DFT results

* antiperovskite Sr3PbO (space group No. 221): r2SCAN with spin-orbit coupling band gap by r2SCAN with spin-orbit coupling 0.00 eV
* LiRuO2 (space group No. 58): r²SCAN share of sunlight that a flat surface absorbs 52 %, transmittance of daylight through a film 200 nm thick 0.0 %
* Li15Cu8Si6 (space group No. 147), wavelength: 633, thickness: 10: r²SCAN redness a* less yellowness b* -24
* Ti2Cu2SiP (space group No. 26): linear response in PBEsol electron-phonon coupling λ 0.27
* AgAlSiTe4 (space group No. 82): r2SCAN+rVV10 magnetic moment 0.00 μB per atom
* PrSmO2Te (space group P4/nmm), temperature: 300, mass of: Te, mass: 209.0: Boltzmann equation in r2SCAN, with Te's mass set to 209 mean lattice thermal conductivity at 300 K by the Boltzmann equation in r2SCAN, with one element's mass changed 5.30 W/(m K), lattice thermal conductivity in its best direction at 300 K by the Boltzmann equation in r2SCAN, with one element's mass changed 6.91 W/(m K), lattice thermal conductivity in its worst direction at 300 K by the Boltzmann equation in r2SCAN, with one element's mass changed 2.09 W/(m K), ratio of the best direction's lattice thermal conductivity to the worst's at 300 K by the Boltzmann equation in r2SCAN, with one element's mass changed 3.31, mean lattice thermal conductivity with one isotope of each element at 300 K by the Boltzmann equation in r2SCAN, with one element's mass changed 5.40 W/(m K), mean width of the phonons, as a share of their frequency, at 300 K by the Boltzmann equation in r2SCAN, with one element's mass changed 1.5 %
* LiB6C (space group No. 38): G0W0 from r2SCAN least direct gap by G0W0 from r2SCAN 2.67 eV, excess of the least direct gap over the band gap by G0W0 from r2SCAN 0.25 eV
* ordered Cs0.5Rb0.5ReO4 (space group No. 82): r²SCAN formation energy -2.05 eV per atom
* Ruddlesden–Popper LiLaTiO4: r²SCAN volume 12.3 Å³ per atom; vs experiment: volume 12.28 Å³/atom (diffraction)
* ScAl3O6 (space group No. 8): r²SCAN volume 10.3 Å³ per atom
* CaAlB4 (space group No. 65): r²SCAN volume 10.2 Å³ per atom
* Li2Pb2Te3 (space group No. 164): r2SCAN, of the electrons alone, at long wavelengths refractive index 3.395, birefringence 0.280
* ScTiReC3 (space group No. 187): r²SCAN calculated band gap 0.00 eV
* Ge5Sb2Se8 (space group No. 8): a switching path (energies and Berry phases in r2SCAN+rVV10) ideal switching field 2.1 MV/cm
* Nb3ReOs2 (space group No. 164): PBEsol with the coupling to phonons Sommerfeld coefficient γ 32.65 mJ/(mol K²)
* wurtzite CdTe (space group P63mc): r²SCAN calculated least direct gap 1.21 eV; vs experiment: CdTe (P63mc): band gap 1.47 eV (film, UV-Vis absorption)